Gd3Pd4 (R-3): calculated and measured properties

Formation energy: calculated: DFT-r2SCAN -0.864 eV/atom | lab: -619.5 kJ/mol, or -0.9172 eV/atom (formation enthalpy, powder, direct synthesis calorimetry)